K2 Li2 O4 Pt1 (C2/m), uniaxial [001] strain of +1%, laterally clamped; MGGAC; calculated minimum vertical band gap 2.350 eV
MgHg2WN4 (I-42m); GW (G0W0@r2SCAN); calculated minimum vertical band gap 1.766 eV
O1 P2 S2 (Cmc21); HISS; calculated minimum vertical band gap 2.589 eV
indium sulfide (In2S3) (Imm2), +1% [100] uniaxial strain; hybrid DFT (HSE06); calculated minimum vertical band gap 1.952 eV [experimental value: unstrained In2S3 (β, I41/amd): smallest direct gap 2.0 eV (300 K, optical)]
Cd2 Hg1 S1 Te2 (I-4m2); PBEsol0; calculated minimum vertical band gap 1.281 eV
Bi1 Cl6 Cs1 Cu2 (R-3), -2% [0001] uniaxial strain; hybrid DFT (HSE06); calculated minimum vertical band gap 3.525 eV
AuBr3 (P-1), at 3 GPa; HSE06+D3; calculated minimum vertical band gap 1.671 eV
ordered Ba0.25Sr0.75Te (P4/mmm); hybrid DFT (HSE06); calculated minimum vertical band gap 2.391 eV
C2 Cs2 Mg1 O6 (R-3m); revM11; calculated minimum vertical band gap 9.317 eV
tantalum pentoxide (Ta2O5) (Pmmn); r2SCAN+rVV10; calculated minimum vertical band gap 3.486 eV [experimental value: Ta2O5 (Amm2): band gap 4.0 eV (powder, diffuse reflectance)]
Lu1 N1 O1 Zn1 (Pmma); DD-RSH-CAM; calculated minimum vertical band gap 2.904 eV
Al1 H1 O3 Sr2 (I4mm); WC; calculated minimum vertical band gap 4.323 eV
Na2CdI4 (I-42m); B3LYP+SOC; calculated minimum vertical band gap 4.074 eV; Voigt–Reuss–Hill shear modulus 1.92 GPa; E_Hill 5.11 GPa; elastic tensor component C11 6.59 GPa; elastic tensor component C12 3.75 GPa; elastic tensor component C13 4.64 GPa
GeSi2 (P-3m1), +1.5% biaxial strain in the (0001) plane; evGW0@r2SCAN; calculated minimum vertical band gap 1.595 eV
Ge1 Pb2 Te3 (P-3m1), at 4 GPa; hybrid DFT (HSE06); calculated minimum vertical band gap 0.832 eV
rhombohedral tungsten disulfide, uniaxial [1-100] strain of +2.4%, laterally clamped; rev-vdW-DF2; calculated minimum vertical band gap 1.713 eV [experimental value: unstrained WS2 (3R, R3m): smallest direct gap 2.06 eV (77 K, A exciton transition energy, exciton binding not added)]
Al2 As3 Ga2 N1 (Pmm2); TPSS (remark: doubtful: the gap is so narrow that the bands may be crossed or inverted); calculated minimum vertical band gap 0.295 eV
ZrCuSiAs-type LaZnAsO (P4/nmm); hybrid DFT (HSE06); calculated minimum vertical band gap 1.348 eV [experimental value: band gap 1.5 eV (tetragonal ZrCuSiAs-type, quoted from earlier work)]
Li2Bi2O2SSe (P4mm); LDA+U; calculated minimum vertical band gap 1.392 eV
Ag2 Br3 Cl2 Cs3 (I4/mmm); hybrid DFT (HSE06); calculated minimum vertical band gap 3.910 eV
As1 Cu1 Na2 Te4 (I-42m); HISS (remark: doubtful); calculated minimum vertical band gap 0.732 eV
F6 Ga1 Sn1 Tl1 (P3); DFT (LDA); calculated minimum vertical band gap 3.955 eV
As2 Ba1 O8 Ti1 (P-3m1); hybrid DFT (HSE06); calculated minimum vertical band gap 4.301 eV
Au1 Cl4 Li3 (R3m); hybrid DFT (HSE06); calculated minimum vertical band gap 2.999 eV